## Al₃GaIn₆P₁₀ (C2)
r²SCAN results
cell volume per atom: 23.5 Å^3/atom

## LiSe₄TiV (Cm)
GGA-PBEsol results
cell volume per atom: 19.2 Å^3/atom

## Ag2HgSiOTe2Se (Cm)
GGA-PBEsol results
cell volume per atom: 26.1 Å^3/atom

## Bi₂O₂Te (I4/mmm)
GGA-PBEsol results
cell volume per atom: 19.9 Å^3/atom

## HfMgN₂ (R3̄m)
MACE-MPA-0+D3(BJ) (machine-learned potential) results
cell volume per atom: 10.9 Å^3/atom

## F₈Ni₂Pt (C2/m)
r²SCAN results
remark: not the ground state
cell volume per atom: 11.7 Å^3/atom

## Cu₂Ga₇Sr₃ (C2/m)
GGA-PBEsol results
cell volume per atom: 19.6 Å^3/atom

## MoNNb (P3m1)
r²SCAN results
cell volume per atom: 13.0 Å^3/atom

## GaHgITe (P3m1)
HSE06+D3 results
cell volume per atom: 34.0 Å^3/atom

## Sc4CTeS (Imma)
MACE-MPA-0 (machine-learned potential) results
cell volume per atom: 22.5 Å^3/atom

## NbTaTi (I4mm)
PET-OMAD-S (machine-learned potential) results
cell volume per atom: 17.2 Å^3/atom

## ScIrO4 (P21/c)
GGA-PBEsol results
cell volume per atom: 11.0 Å^3/atom

## Al₂Ni (C2/m)
MACE-MPA-0 (machine-learned potential) results
cell volume per atom: 13.6 Å^3/atom

## Hf3Zr2N4 (C2/m)
SevenNet-l3i5 (machine-learned potential) results
cell volume per atom: 13.2 Å^3/atom

## AlAs₃BGa (Pm)
PET-OMat-S (machine-learned potential) results
cell volume per atom: 20.1 Å^3/atom

## I₂O₄Pb₃Te (Amm2)
r2SCAN+rVV10 results
cell volume per atom: 22.1 Å^3/atom

## Al₄CoRu₇Ta₄ (P4̄3m)
GGA-PBEsol results
cell volume per atom: 14.2 Å^3/atom

## CaClO (C2/m)
r2SCAN+D3(BJ) results
cell volume per atom: 19.3 Å^3/atom

## SrNi2Ga2 (I4/mmm)
r²SCAN results
cell volume per atom: 18.2 Å^3/atom

## LaAu2GaSn (P4/nmm)
r2SCAN+SOC results
cell volume per atom: 22.4 Å^3/atom

## B2 RuAl (Pm-3m)
r²SCAN results
cell volume per atom: 13.3 Å^3/atom
experiment: volume = 13.39 Å³/atom (diffraction)

## Cd₂HgMgSe₄ (I4̄2m)
GGA-PBEsol results
cell volume per atom: 27.8 Å^3/atom

## Ti8ZnSb2 (C2/m)
r²SCAN results
cell volume per atom: 17.6 Å^3/atom

## Ba₂Cu₂HfS₅ (C2/m)
GGA-PBEsol results
cell volume per atom: 21.2 Å^3/atom